Simulation summary

compound	space group	case	theory	remark	result	experiment
Tb-Ni-Cd compound Tb$_{2}$Ni$_{2}$Cd	P4/mbm, tetragonal	-	r2SCAN	4f moments left out	total magnetic moment per atom 0.00 Bohr magnetons per atom	-
lutetium osmium boride LuOsB$_{4}$	Cmmm, orthorhombic	-	r2SCAN	-	total magnetic moment per atom 0.00 Bohr magnetons per atom	-
lanthanum silver oxide LaAgO$_{2}$	R-3m, rhombohedral	-	r2SCAN	-	density 5.95 g/cc; formation energy with respect to competing phases 23 meV/atom; crystal binding energy relative to isolated atoms 5.49 eV atom⁻¹	-
MgTe, doped with 10^18 cm⁻³ Li, grown at 1000 °C with anion share 0.4	-	-	VASP (PBEsol with hybrid band edges)	-	common logarithm of the solubility per cubic centimeter 21.48; chemical potential excess over saturation -0.670 eV	-
Ac8(AsO3)7(AsO4)	Pm	-	GW (G0W0 from r²SCAN)	-	theoretical bandgap energy 4.55 eV	-
ruthenium boride Ru$_{2}$B$_{3}$	P6$_{3}$/mmc, hexagonal	-	r2SCAN	-	formation enthalpy -0.36 eV atom⁻¹	-
LiBaSb	Pnma	-	r²SCAN+rVV10	-	atomic volume 30.5 A^3/atom	LiBaSb (P63/mmc): volume = 31.22 Å³/atom (293 K, diffraction)
gamma''-NbNi3	I4/mmm	-	r2SCAN	-	total magnetic moment per atom 0.00 Bohr magnetons per atom	-
thorium phosphide ThP$_{2}$	Pnma, orthorhombic	(102) face	r²SCAN+rVV10	-	surface formation energy 1.03 J m⁻²	-
Si: silicon with 1 N and 2 S added, and 4 Si removed, in charge state +1, structure 882c32	-	-	our DFT code (PBEsol)	-	E − E$_{initial}$ -0.91 eV	-
vanadium chromium boride V$_{2}$CrB$_{6}$	P6/mmm, hexagonal	-	r2SCAN	-	density 5.20 g/cc; formation energy with respect to competing phases 6 meV/atom; crystal binding energy relative to isolated atoms 6.18 eV atom⁻¹; DOS at E$_{F}$ 0.40 per eV per atom	-
PbTh$_{3}$Si$_{4}$O$_{16}$	P1, triclinic	-	r²SCAN+rVV10	-	formation enthalpy -3.21 eV atom⁻¹	-
Ba(BrO$_{3}$)Br	Pnma, orthorhombic	-	r2SCAN	-	theoretical minimum direct energy gap 4.20 eV	-
La$_{2}$GeCl$_{2}$	R-3m, rhombohedral	-	r²SCAN+rVV10	-	density 4.57 g/cc; formation energy with respect to competing phases 18 meV/atom; crystal binding energy relative to isolated atoms 5.03 eV atom⁻¹	-
(−1, −1)%-strained hexagonal BN with the boron atoms at (-1,0) and (1,1) and the nitrogen atoms at (-1,-1) and (0,0) replaced by carbon	-	-	ΔSCF with r²SCAN (spin-purified singlet)	-	zero-phonon line 3.312 eV	-
Ba2AsI	R-3m	-	r²SCAN+rVV10	-	density 4.80 g/cc; formation energy with respect to competing phases -69 meV/atom; crystal binding energy relative to isolated atoms 4.00 eV atom⁻¹	-